Relaxed structures from a DFT study of interstitial Fe in Y3Al5O12 (Ia-3d)

They can include metastable forms and reference structures, such as a clean host or a free molecule. Learned potentials proposed many of the starting structures, and made any amorphous part.

A periodic cell (Al40FeO96Y24, charge -1, atomic moments summing to 1.1 μB), relaxed in r2SCAN:
161
Lattice="0 0 -12.0104 0 12.0104 0 12.0104 0 0" pbc="T T T"
Al 6.019 6.003 -11.999
Al 8.998 7.502 -12.006
O 0.629 7.814 -11.661
O 11.411 10.197 -11.678
O 5.424 1.786 -11.626
O 6.584 4.224 -11.622
O 7.769 0.314 -11.459
O 4.239 5.666 -11.404
O 10.23 6.394 -11.405
O 1.821 11.625 -11.43
O 2.569 3.39 -10.803
O 8.393 8.625 -10.786
O 3.616 9.376 -10.8
O 8.95 2.737 -10.727
Y 0.292 3.244 -10.578
Al 6.006 3.006 -10.476
Al 0.001 9.013 -10.518
Y 6.004 9.011 -10.508
Fe 10.558 1.872 -10.417
O 11.704 0.386 -10.242
O 0.378 5.526 -10.228
O 6.363 6.64 -10.203
O 5.624 11.398 -10.226
O 3.384 1.213 -9.599
O 2.643 7.238 -9.607
O 9.341 10.767 -9.584
O 8.591 4.862 -9.518
O 10.793 8.417 -9.381
O 1.214 9.608 -9.377
O 4.789 3.643 -9.347
O 7.089 2.371 -9.227
Y 1.506 0.003 -9
Y 7.492 0.017 -9.012
Al 3.035 3.005 -8.992
Y 4.496 6.007 -9.003
Y 10.488 6.007 -9.014
Al 1.501 6.055 -8.982
Al 7.475 6.071 -8.957
Al 3.001 9.012 -9.008
Al 8.995 9.013 -8.995
Al 4.501 11.995 -9.004
Al 10.463 11.974 -8.97
Al 8.847 3.093 -8.906
O 1.252 2.411 -8.626
O 10.729 3.637 -8.631
O 4.779 8.407 -8.63
O 7.2 9.613 -8.628
O 2.613 4.807 -8.4
O 8.633 7.261 -8.366
O 3.365 10.785 -8.402
O 9.316 1.192 -8.281
O 5.607 0.568 -7.766
O 6.346 5.433 -7.763
O 0.354 6.624 -7.775
O 11.634 11.399 -7.777
Y 5.935 2.995 -7.456
Al 11.976 2.991 -7.549
Al 5.988 9.013 -7.499
Y 11.998 9.012 -7.507
O 3.607 2.638 -7.206
O 8.338 3.399 -7.153
O 2.386 8.636 -7.216
O 9.616 9.386 -7.207
O 1.786 0.363 -6.613
O 10.206 5.644 -6.588
O 4.197 6.373 -6.597
O 7.765 11.621 -6.583
O 11.405 1.784 -6.384
O 0.579 4.213 -6.394
O 6.595 7.799 -6.367
O 5.373 10.213 -6.359
Al 12.001 0.001 -6.009
Al 2.991 1.497 -6.002
Y 8.984 1.496 -5.988
Y 2.976 4.508 -6.003
Al 8.997 4.519 -5.967
Al 5.989 6.013 -5.988
Al 11.993 6 -6.003
Al 2.986 7.506 -5.999
Y 9.004 7.515 -5.997
Y 2.996 10.505 -6
Al 8.996 10.509 -5.995
Al 5.991 11.997 -5.997
O 6.585 1.778 -5.614
O 5.383 4.231 -5.601
O 11.397 7.793 -5.632
O 0.602 10.222 -5.633
O 4.203 0.369 -5.392
O 7.782 5.654 -5.378
O 1.772 6.37 -5.397
O 10.215 11.638 -5.403
O 2.394 2.638 -4.798
O 9.617 3.372 -4.781
O 3.603 8.63 -4.79
O 8.393 9.368 -4.787
Al 6.002 3.007 -4.487
Y 12.007 2.998 -4.514
Y 6.002 9.003 -4.5
Al 12.008 9.005 -4.506
O 0.375 0.605 -4.232
O 11.64 5.399 -4.213
O 5.629 6.617 -4.21
O 6.363 11.393 -4.217
O 8.634 1.203 -3.617
O 3.367 4.791 -3.614
O 9.377 7.219 -3.605
O 2.643 10.788 -3.622
O 4.794 2.397 -3.365
O 7.226 3.614 -3.376
O 1.222 8.404 -3.386
O 10.791 9.605 -3.376
Al 1.516 0.002 -3.028
Y 4.51 -0.001 -3.008
Al 3.005 2.998 -3.009
Al 9.015 2.994 -3.002
Y 1.5 5.992 -3
Al 4.504 5.998 -3.001
Y 7.508 5.999 -2.992
Al 10.512 6.01 -2.997
Al 3.005 9.002 -3.009
Al 9 9.001 -3
Al 7.503 12.002 -3.01
Y 10.506 11.995 -3.012
O 10.803 2.387 -2.645
O 1.218 3.598 -2.647
O 7.215 8.383 -2.635
O 4.791 9.6 -2.637
O 2.656 1.207 -2.432
O 9.379 4.792 -2.408
O 3.37 7.213 -2.401
O 8.614 10.771 -2.422
O 6.37 0.606 -1.802
O 5.636 5.397 -1.786
O 11.651 6.655 -1.806
O 0.404 11.384 -1.818
Y 6.035 2.996 -1.486
Al 12.008 2.984 -1.495
Y 0.004 9.013 -1.515
Al 6.004 8.993 -1.505
O 8.411 2.615 -1.26
O 3.629 3.371 -1.242
O 9.599 8.627 -1.219
O 2.418 9.373 -1.228
O 10.22 0.278 -0.736
O 1.818 5.637 -0.605
O 7.794 6.359 -0.595
O 4.237 11.636 -0.622
O 11.457 4.308 -0.46
O 0.736 1.778 -0.423
O 5.404 7.785 -0.371
O 6.597 10.203 -0.376
Al 0.038 11.993 -0.059
Y 3.031 1.492 -0.013
Al 9.007 1.465 -0.032
Al 3.072 4.522 -0.036
Y 9.058 4.483 0
Al 0.006 6.057 -0.027
Y 3.012 7.513 -0.005
Al 3.027 10.502 -0.016
Y 9.016 10.503 0
Al 6.013 11.997 -0.011

A periodic cell (Al20FeO48Y12, charge +4, atomic moments summing to 3.8 μB), relaxed in r2SCAN with forces of up to 0.16 eV/Å left:
81
Lattice="6.0052 6.0052 -6.0052 6.0052 6.0052 6.0052 6.0052 -6.0052 -6.0052" pbc="T T T"
O 11.628 0.546 -10.24
Al 10.54 0.019 -8.957
O 13.254 2.269 -8.803
O 9.407 1.241 -8.369
O 8.516 3.356 -7.192
Al 11.085 3.712 -7.099
Fe 13.255 2.331 -7.048
O 7.803 -0.401 -6.626
O 10.351 5.297 -6.569
O 11.515 1.993 -6.535
O 12.706 4.098 -6.398
O 6.636 -4.232 -6.333
Al 9.038 -1.511 -6.036
Al 6.05 -0.042 -6.011
Y 8.909 1.437 -5.926
Al 8.913 4.45 -5.875
Y 15.111 4.56 -5.89
O 6.649 1.778 -5.65
O 10.234 -0.344 -5.421
O 7.785 5.639 -5.398
O 13.837 6.356 -5.384
O 8.446 -2.65 -4.834
O 9.691 3.305 -4.788
O 14.404 2.634 -4.701
Y 5.978 -3 -4.488
Al 6.011 2.977 -4.518
Y 12.04 2.992 -4.318
O 6.421 -0.613 -4.226
O 12.353 0.618 -4.22
O 11.69 5.384 -4.2
O 8.645 1.187 -3.561
O 15.412 4.788 -3.551
O 9.399 7.198 -3.627
O 4.799 2.375 -3.396
O 7.252 3.583 -3.421
O 13.267 8.383 -3.388
Y 4.522 0.032 -3.089
Y 7.519 5.889 -3.125
Al 7.519 -0.054 -2.97
Y 10.508 -0.018 -2.957
Al 9.024 2.954 -2.959
Al 10.533 6.002 -2.979
Y 13.55 6.004 -2.952
Al 3.033 3.016 -2.929
O 4.733 -2.309 -2.752
O 10.808 2.384 -2.567
O 13.249 3.591 -2.558
O 8.665 -1.282 -2.412
O 2.673 1.185 -2.353
O 9.381 4.778 -2.387
O 5.714 5.43 -1.751
O 11.633 6.653 -1.759
O 6.357 0.521 -1.742
Y 6.028 2.975 -1.518
Y 12.183 9.037 -1.516
Al 12.027 2.987 -1.433
O 8.379 2.621 -1.213
O 3.674 3.354 -1.205
O 9.144 8.569 -1.159
O 10.233 0.366 -0.617
O 7.745 6.535 -0.482
O 11.401 4.212 -0.349
Al 11.998 0.021 -0.013
Y 2.996 1.507 -0.007
Al 9.02 1.498 -0.018
Y 9.038 4.454 -0.009
Al 6.084 0.089 0.086
Al 5.988 5.859 0.069
Al 9.128 7.462 0.261
O 11.375 10.156 0.319
O 5.381 1.758 0.372
O 6.625 4.174 0.379
O 10.294 6.311 0.638
O 9.629 2.628 1.181
Al 6.015 2.96 1.513
O 8.612 4.804 2.345
O 4.829 3.543 2.705
Al 3.068 3.01 2.868
Al 9.005 2.989 2.922
Al 7.512 6.008 3.01
O 6.402 5.39 4.233

A periodic cell (Al20FeO48Y12, charge +4, atomic moments summing to 3.8 μB), relaxed in r2SCAN with forces of up to 0.35 eV/Å left:
81
Lattice="6.0052 6.0052 -6.0052 6.0052 6.0052 6.0052 6.0052 -6.0052 -6.0052" pbc="T T T"
O 11.68 0.596 -10.239
Al 10.457 0.045 -9.137
Al 8.965 3.008 -8.946
O 13.214 2.397 -8.632
O 9.373 1.223 -8.412
O 11.358 -0.641 -7.731
Al 12.02 3.015 -7.46
O 8.348 3.339 -7.173
Al 9.916 -1.079 -6.755
O 8.151 -0.537 -6.773
Fe 7.689 -2.289 -6.529
O 6.727 -4.003 -6.393
O 11.433 1.82 -6.313
O 12.661 4.205 -6.332
Al 8.984 4.481 -5.995
Y 15.012 4.497 -5.991
Al 6.01 5.882 -5.966
Al 12.041 5.942 -5.978
Al 12.097 0.113 -5.855
Y 8.951 1.545 -5.874
O 6.593 1.733 -5.616
O 7.795 5.656 -5.395
O 13.818 6.359 -5.372
O 10.336 -0.257 -5.316
O 8.238 -2.609 -4.909
O 9.574 3.378 -4.761
O 14.366 2.641 -4.733
Al 6.007 2.971 -4.473
Y 12.002 3.013 -4.497
Y 5.863 -3.048 -4.376
O 6.327 -0.618 -4.244
O 11.644 5.363 -4.168
O 12.446 0.649 -4.134
O 8.575 1.201 -3.601
O 9.37 7.208 -3.55
O 15.333 4.751 -3.534
O 13.197 8.406 -3.359
O 4.823 2.34 -3.334
O 7.202 3.632 -3.341
Y 13.488 6.098 -3.062
Al 7.491 -0.063 -3.027
Y 10.485 -0.047 -3.006
Al 3.067 2.894 -3.044
Al 8.961 3.001 -3.008
Y 7.513 5.993 -2.962
Y 4.483 -0.057 -2.934
Al 10.515 5.971 -2.938
Al 9.009 8.975 -2.875
O 10.699 2.323 -2.719
O 4.762 -2.402 -2.556
O 8.63 -1.256 -2.394
O 13.185 3.587 -2.372
O 2.668 1.196 -2.33
O 9.378 4.765 -2.335
O 6.393 0.53 -1.765
O 11.671 6.56 -1.716
Y 6.155 2.793 -1.501
Al 11.688 2.923 -1.501
Y 11.994 8.992 -1.489
O 8.423 2.614 -1.189
O 3.599 3.268 -1.187
O 9.601 8.611 -1.152
O 4.246 -0.436 -0.561
O 10.287 0.416 -0.554
O 7.736 6.38 -0.62
O 11.461 4.231 -0.337
Al 9.014 1.487 0.033
Al 8.935 7.508 0.043
Y 3.184 1.373 0.138
Y 8.887 4.497 0.081
Al 11.791 6.082 0.096
O 6.551 4.214 0.34
O 5.432 1.735 0.401
O 11.387 10.18 0.412
O 10.101 6.352 0.669
O 9.604 2.634 1.245
Al 5.977 3.004 1.515
O 8.602 4.763 2.452
O 4.732 3.566 2.633
Al 7.518 6.003 3.093
O 6.352 5.404 4.272

A periodic cell (Al20FeO48Y12), relaxed in r2SCAN with forces of up to 0.18 eV/Å left:
81
Lattice="6.0052 6.0052 -6.0052 6.0052 6.0052 6.0052 6.0052 -6.0052 -6.0052" pbc="T T T"
O 11.661 0.646 -10.205
Al 10.554 -0.024 -9.003
Al 9.011 3.002 -8.988
O 13.252 2.441 -8.597
O 9.398 1.177 -8.408
Al 11.969 2.965 -7.498
O 8.439 3.378 -7.199
O 7.819 -0.384 -6.593
Y 14.609 4.779 -6.503
O 6.617 -4.207 -6.368
O 11.411 1.761 -6.354
O 12.453 4.215 -6.351
Al 6.032 -5.964 -5.997
Al 9.03 -1.508 -5.987
Al 6.018 -0.005 -6.006
Y 9.028 1.502 -6.003
Al 9.024 4.521 -5.982
Al 11.95 6.047 -5.954
O 6.682 1.745 -5.607
O 5.723 4.287 -5.555
O 10.245 -0.379 -5.387
O 7.86 5.697 -5.366
O 13.767 6.474 -5.324
O 8.408 -2.676 -4.816
O 9.64 3.39 -4.78
O 14.366 2.551 -4.702
Y 6.026 -2.995 -4.496
Al 6.071 2.928 -4.451
Y 12.033 3.001 -4.479
O 6.353 -0.601 -4.229
O 12.405 0.605 -4.209
O 11.652 5.417 -4.188
O 8.676 1.261 -3.618
O 15.519 4.677 -3.571
O 9.403 7.231 -3.558
O 4.876 2.289 -3.252
O 7.26 3.59 -3.318
O 13.244 8.408 -3.321
Al 7.511 0.06 -3.107
Y 4.515 -0.021 -2.962
Y 10.557 0.024 -3.028
Al 9.042 3.023 -2.986
Y 7.535 5.992 -3.002
Al 10.535 6.016 -2.964
Y 13.55 5.976 -2.985
Al 3.014 2.959 -2.916
O 8.663 -1.201 -2.678
O 4.788 -2.417 -2.63
O 10.823 2.415 -2.635
O 13.25 3.623 -2.599
O 9.403 4.8 -2.379
O 2.637 1.204 -2.346
O 6.477 0.541 -1.752
O 5.682 5.397 -1.773
O 11.678 6.612 -1.766
Y 6.056 3.013 -1.459
Al 12.022 3.012 -1.486
Y 12.016 9.04 -1.437
O 8.437 2.654 -1.185
O 3.638 3.37 -1.187
O 9.626 8.674 -1.158
O 4.221 -0.341 -0.605
O 10.215 0.423 -0.645
O 7.809 6.375 -0.595
O 11.416 4.216 -0.359
Y 3.014 1.506 0
Al 9.036 1.544 0.047
Y 9.028 4.522 0.021
Al 6.029 5.999 0.013
Al 9.022 7.493 0.037
O 5.397 1.806 0.394
O 6.636 4.218 0.41
O 10.237 6.35 0.615
Fe 9.938 9.618 0.724
O 9.635 2.663 1.248
Al 6.036 2.999 1.542
O 8.653 4.796 2.422
O 4.816 3.597 2.661
Al 3.037 2.989 2.948
Al 7.524 6.006 3.018
O 6.384 5.422 4.227

A periodic cell (Al20FeO48Y12, charge +1, atomic moments summing to 2.9 μB), relaxed in r2SCAN with forces of up to 0.16 eV/Å left:
81
Lattice="6.0052 6.0052 -6.0052 6.0052 6.0052 6.0052 6.0052 -6.0052 -6.0052" pbc="T T T"
O 11.652 0.569 -10.225
Al 10.514 -0.03 -9.014
Al 9.089 2.963 -9.041
O 13.219 2.37 -8.67
O 9.383 1.181 -8.433
Al 12.021 2.994 -7.524
O 8.87 3.341 -7.161
Fe 7.416 4.427 -7.241
O 7.805 -0.392 -6.616
O 11.414 1.776 -6.404
O 12.623 4.208 -6.381
O 6.632 -4.201 -6.314
Al 9.027 -1.514 -6.021
Al 6.025 -0.063 -5.982
Y 9.02 1.467 -5.987
Y 14.97 4.505 -6.023
Al 9.326 4.519 -5.843
O 6.617 1.748 -5.663
O 10.231 -0.379 -5.409
O 7.879 5.545 -5.447
O 13.783 6.375 -5.361
O 8.411 -2.638 -4.808
O 14.406 2.625 -4.784
O 9.719 3.306 -4.694
Al 6.046 3.021 -4.556
Y 6.033 -2.983 -4.503
Y 12.048 2.963 -4.492
O 12.381 0.624 -4.287
O 6.388 -0.607 -4.22
O 11.629 5.365 -4.242
O 8.639 1.209 -3.614
O 15.392 4.771 -3.636
O 9.394 7.189 -3.613
O 4.825 2.421 -3.414
O 7.247 3.603 -3.401
O 13.216 8.429 -3.257
Y 10.482 -0.003 -3.054
Al 8.953 -3.003 -3.044
Y 4.528 0.006 -3.01
Al 7.509 0.002 -3.003
Al 3.04 3.008 -3.017
Al 9.023 2.97 -2.966
Al 10.491 5.925 -3.033
Y 7.512 5.983 -2.992
Y 13.526 5.962 -2.999
O 4.853 -2.378 -2.695
O 10.813 2.357 -2.593
O 13.239 3.595 -2.618
O 8.626 -1.225 -2.411
O 2.681 1.243 -2.424
O 9.363 4.753 -2.392
O 6.404 0.623 -1.788
O 5.639 5.375 -1.799
O 11.621 6.452 -1.791
Y 6.016 3.001 -1.508
Al 12.025 2.986 -1.484
Y 11.635 8.625 -1.523
O 8.386 2.627 -1.208
O 3.634 3.366 -1.225
O 9.467 8.601 -1.229
O 4.315 -0.297 -0.6
O 10.158 0.372 -0.575
O 7.784 6.34 -0.628
O 11.405 4.192 -0.349
Al 6.048 0.034 0.006
Al 11.881 0.108 0.024
Y 3.015 1.511 -0.018
Al 8.966 1.505 0.014
Y 9.017 4.495 -0.008
Al 6.006 5.992 -0.03
Al 8.948 7.473 0.024
O 11.428 10.216 0.245
O 5.445 1.81 0.398
O 6.626 4.222 0.381
O 10.224 6.386 0.585
O 9.599 2.623 1.214
Al 6.036 3.028 1.535
O 8.639 4.803 2.384
O 4.761 3.603 2.638
Al 7.532 6.105 2.918
O 6.283 5.766 4.177

A periodic cell (Al20FeO48Y12, charge +1, atomic moments summing to 2.9 μB), relaxed in r2SCAN with forces of up to 0.32 eV/Å left:
81
Lattice="6.0052 6.0052 -6.0052 6.0052 6.0052 6.0052 6.0052 -6.0052 -6.0052" pbc="T T T"
O 11.609 0.624 -10.224
Al 10.493 0.01 -9.008
O 13.31 2.342 -8.672
O 10.844 3.183 -8.686
O 9.315 1.175 -8.38
Al 12.133 2.793 -7.492
O 8.397 3.387 -7.184
O 7.798 -0.365 -6.608
O 12.532 4.202 -6.455
O 6.609 -4.208 -6.384
O 11.427 1.732 -6.309
O 10.173 5.721 -6.187
Al 9.013 -1.487 -5.995
Y 9.007 1.489 -5.991
Y 15.029 4.521 -6.018
Al 8.891 4.487 -5.843
O 6.587 1.808 -5.612
O 10.228 -0.373 -5.38
O 7.712 5.664 -5.358
O 13.797 6.377 -5.437
O 8.402 -2.615 -4.787
O 14.403 2.638 -4.823
O 9.591 3.326 -4.744
Y 6.033 -3.002 -4.539
Y 11.996 3.018 -4.49
Al 6.035 3.096 -4.533
O 6.359 -0.598 -4.257
O 12.422 0.579 -4.193
O 11.706 5.392 -4.183
O 8.606 1.199 -3.579
O 15.352 4.82 -3.63
O 9.413 7.227 -3.63
Y 4.512 0.431 -3.416
O 4.777 2.588 -3.41
O 7.235 3.638 -3.378
O 13.224 8.429 -3.378
Al 14.981 8.918 -3.062
Al 7.465 -0.02 -2.981
Y 10.511 0.007 -3.005
Al 8.997 2.982 -2.987
Al 14.974 3.081 -2.995
Y 7.514 6.011 -3.018
Al 10.527 6.011 -3.012
Y 13.509 5.993 -2.984
O 10.792 2.386 -2.635
O 13.214 3.617 -2.632
O 8.616 -1.219 -2.389
O 2.653 1.266 -2.402
O 9.392 4.797 -2.402
O 6.251 0.613 -1.812
O 5.627 5.41 -1.789
O 11.667 6.633 -1.807
Fe 4.527 -1.353 -1.625
Al 11.999 3.002 -1.51
Y 5.994 3.057 -1.497
Y 12.004 9.015 -1.508
O 8.376 2.64 -1.234
O 3.599 3.403 -1.216
O 9.624 8.676 -1.243
O 10.216 0.385 -0.63
O 7.775 6.387 -0.634
O 11.405 4.224 -0.388
Al 12.04 6.002 -0.066
Al 8.971 7.542 -0.084
Al 11.98 0.026 -0.007
Y 2.963 1.548 0.008
Al 8.998 1.509 -0.035
Y 9.019 4.504 -0.046
Al 6.018 5.989 0.034
Al 6.031 0.092 0.085
O 11.387 10.258 0.334
O 5.432 1.849 0.37
O 6.648 4.243 0.376
O 10.22 6.412 0.435
O 9.577 2.64 1.176
Al 6.015 3.048 1.505
O 8.784 4.812 2.458
O 4.799 3.641 2.632
Al 3.036 3.011 2.983
Al 7.556 5.994 3.033
O 6.398 5.407 4.226

A periodic cell (Al20FeO48Y12, charge +3, atomic moments summing to 4.8 μB), relaxed in r2SCAN with forces of up to 0.41 eV/Å left:
81
Lattice="6.0052 6.0052 -6.0052 6.0052 6.0052 6.0052 6.0052 -6.0052 -6.0052" pbc="T T T"
O 11.713 0.545 -10.246
O 9.666 -1.273 -9.638
Al 10.575 0.134 -8.968
O 13.233 2.367 -8.634
O 9.343 1.209 -8.435
Al 12.017 2.981 -7.52
O 8.43 3.345 -7.224
O 7.843 -0.441 -6.652
O 6.65 -4.27 -6.376
O 12.644 4.183 -6.391
O 11.404 1.8 -6.344
Al 9.184 4.511 -6.166
Y 14.912 4.496 -6.2
Y 9.141 1.35 -6.129
Al 9.029 -1.571 -5.985
Al 6.05 -0.059 -6.031
Al 12.053 5.974 -5.997
O 6.78 1.748 -5.742
O 7.803 5.435 -5.482
O 10.251 -0.441 -5.372
O 13.828 6.324 -5.371
Fe 7.343 3.357 -5.065
O 8.389 -2.694 -4.789
O 14.482 2.649 -4.777
O 9.357 3.35 -4.794
Y 6.026 -3.014 -4.513
Y 12.172 2.922 -4.516
O 6.411 -0.616 -4.25
O 12.42 0.557 -4.234
O 11.643 5.281 -4.24
Al 5.08 3.749 -4.047
O 8.659 1.262 -3.597
O 9.382 7.151 -3.623
O 6.781 3.823 -3.365
O 13.226 8.369 -3.371
O 4.67 2.286 -3.258
Y 10.535 -0.068 -3.047
Y 4.535 -0.027 -3.049
Al 7.528 0.014 -3.044
Al 10.512 5.916 -3.037
Y 13.514 5.958 -3.013
Al 9.008 8.965 -3.043
Al 2.919 2.815 -2.864
Al 9.225 2.904 -2.883
Y 7.525 6.061 -2.881
O 10.921 2.359 -2.675
O 4.791 -2.436 -2.634
O 13.296 3.597 -2.622
O 8.64 -1.237 -2.457
O 9.349 4.706 -2.434
O 2.575 1.102 -2.332
O 6.432 0.583 -1.787
O 11.659 6.532 -1.828
O 5.614 5.488 -1.728
Y 11.918 8.88 -1.584
Al 12.083 2.972 -1.491
Y 6.042 2.854 -1.424
O 8.439 2.595 -1.234
O 3.614 3.278 -1.169
O 9.61 8.602 -1.249
O 4.319 -0.344 -0.661
O 10.225 0.32 -0.63
O 7.827 6.36 -0.575
O 11.434 4.176 -0.388
Y 3.014 1.448 0.046
Al 9.033 1.46 0.01
Y 9.041 4.482 0.016
Al 6.042 5.952 0.025
Al 9.06 7.485 0.01
O 6.642 4.161 0.349
O 11.456 10.159 0.315
O 5.432 1.719 0.41
O 10.286 6.361 0.579
O 9.637 2.591 1.208
Al 6.023 2.971 1.496
O 8.666 4.747 2.369
O 4.773 3.557 2.59
Al 8.998 2.985 2.962
Al 7.501 5.904 3
O 6.342 5.313 4.186
Al 6.015 6.008 5.925

A periodic cell (Al20FeO48Y12, charge +5, net moment 3 μB), relaxed in HSE06 with forces of up to 0.17 eV/Å left:
81
Lattice="6.0052 6.0052 -6.0052 6.0052 6.0052 6.0052 6.0052 -6.0052 -6.0052" pbc="T T T"
O 11.414 0.642 -10.064
Al 10.866 -1.106 -9.647
O 12.974 2.115 -8.647
O 10.821 3.219 -8.629
Fe 11.107 1.263 -8.422
O 9.421 1.203 -8.349
Al 12.174 3.163 -7.473
O 8.405 3.353 -7.233
O 7.798 -0.352 -6.598
O 11.403 1.732 -6.613
O 6.585 -4.195 -6.345
O 12.635 4.278 -6.317
Y 14.912 4.523 -6.055
Al 9.038 -1.48 -6.031
Al 9.029 4.512 -6.035
Y 8.939 1.495 -5.908
O 6.639 1.793 -5.661
O 10.262 -0.331 -5.435
O 7.796 5.676 -5.413
O 13.788 6.427 -5.44
O 5.456 4.369 -5.327
O 8.43 -2.624 -4.775
O 14.347 2.616 -4.824
O 9.636 3.367 -4.808
Y 6.084 -2.862 -4.605
Al 6.196 2.944 -4.493
Y 12.003 3.043 -4.447
O 6.312 -0.62 -4.198
O 12.367 0.631 -4.218
O 11.673 5.417 -4.218
O 15.188 4.749 -3.716
O 8.61 1.214 -3.611
O 9.416 7.253 -3.595
O 4.848 2.767 -3.362
O 13.236 8.414 -3.364
O 7.276 3.669 -3.323
Y 4.477 0.178 -3.072
Al 7.485 -0.007 -3.019
Y 10.492 0.011 -3.01
Al 9.073 3.002 -2.978
Al 14.88 3.022 -2.994
Y 7.708 5.95 -3.045
Al 10.577 6.04 -2.999
Y 13.523 6.01 -3.036
O 10.8 2.352 -2.644
O 13.157 3.621 -2.635
O 8.551 -1.283 -2.425
O 2.633 1.265 -2.423
O 9.465 4.803 -2.4
O 5.537 5.533 -1.992
O 6.339 0.642 -1.833
O 11.686 6.671 -1.798
Al 11.969 3.004 -1.506
Y 12.039 8.993 -1.526
Y 6.133 2.873 -1.442
O 8.458 2.639 -1.216
O 3.6 3.391 -1.241
O 9.597 8.679 -1.239
O 4.235 -0.378 -0.673
O 10.256 0.326 -0.588
O 7.778 6.34 -0.624
O 11.396 4.248 -0.397
Al 12.004 6.017 -0.052
Al 5.989 0.047 0.028
Y 3.044 1.529 -0.022
Al 9.057 1.509 0.018
Y 9.065 4.516 -0.024
Al 8.989 7.518 -0.031
Al 6.069 5.95 0.111
O 6.618 4.203 0.322
O 5.383 1.796 0.384
O 10.24 6.44 0.601
O 9.607 2.68 1.228
Al 6.026 3.007 1.49
O 8.713 4.851 2.421
O 4.857 3.663 2.631
Al 3.173 3.038 2.941
Al 8.914 3.103 2.95
Al 7.516 6.035 2.989
O 6.392 5.375 4.191
Al 6.074 6.046 5.85

A periodic cell (Al20FeO48Y12, charge +4, net moment 4 μB), relaxed in HSE06 with forces of up to 0.14 eV/Å left:
81
Lattice="6.0052 6.0052 -6.0052 6.0052 6.0052 6.0052 6.0052 -6.0052 -6.0052" pbc="T T T"
O 11.449 0.495 -10.07
O 12.843 2.128 -8.66
Fe 11.134 1.111 -8.408
O 9.404 1.323 -8.396
Al 12.017 3.235 -7.521
O 8.397 3.404 -7.215
O 11.319 1.759 -6.668
O 7.815 -0.353 -6.631
O 6.571 -4.19 -6.309
O 12.62 4.261 -6.32
Y 14.895 4.514 -6.055
Al 9.031 -1.487 -6.036
Y 8.961 1.503 -5.957
Al 9.028 4.524 -6
O 6.665 1.784 -5.696
O 10.268 -0.346 -5.457
O 5.459 4.306 -5.369
O 7.789 5.675 -5.389
O 13.793 6.431 -5.434
O 8.43 -2.614 -4.762
O 14.351 2.607 -4.818
O 9.666 3.359 -4.812
Y 6.055 -2.814 -4.574
Al 6.213 2.904 -4.508
Y 12.017 3.041 -4.451
O 6.359 -0.561 -4.25
O 12.346 0.64 -4.241
O 11.691 5.426 -4.202
O 15.189 4.736 -3.707
O 8.635 1.212 -3.622
Al 4.875 4.787 -3.619
O 9.4 7.26 -3.578
O 4.864 2.807 -3.366
O 7.319 3.617 -3.362
O 13.251 8.424 -3.351
Y 4.477 0.002 -3.02
Al 7.494 0.012 -3.026
Y 10.493 0.018 -3.002
Al 9.083 2.992 -2.984
Al 14.883 2.995 -2.992
Y 7.692 5.926 -3.047
Al 10.581 6.048 -2.995
Y 13.56 6.044 -3.021
O 4.79 -2.283 -2.662
O 10.806 2.349 -2.633
O 13.162 3.589 -2.63
O 8.559 -1.269 -2.43
O 2.659 1.231 -2.429
O 9.467 4.802 -2.408
O 5.622 5.305 -1.954
O 6.34 0.63 -1.829
O 11.687 6.687 -1.799
Al 11.974 2.998 -1.491
Y 12.059 9.028 -1.518
Y 6.126 2.897 -1.442
O 8.466 2.636 -1.209
O 3.575 3.362 -1.233
O 9.582 8.678 -1.243
O 4.227 -0.344 -0.597
O 10.242 0.314 -0.586
O 7.764 6.348 -0.628
O 11.401 4.262 -0.406
Al 12.012 6.028 -0.06
Al 5.993 0.053 0.043
Y 3.028 1.53 -0.011
Al 9.068 1.51 0.029
Y 9.059 4.518 -0.02
Al 8.987 7.513 -0.029
Al 6.07 5.901 0.093
O 6.646 4.184 0.346
O 5.39 1.807 0.393
O 10.237 6.433 0.601
O 9.663 2.679 1.227
Al 6.046 3.001 1.505
O 8.617 4.843 2.359
O 4.868 3.669 2.635
Al 3.183 3.052 2.945
Al 8.961 3.125 2.967
Al 7.497 6.049 2.976
O 6.382 5.416 4.206
Al 6.047 6.048 5.905
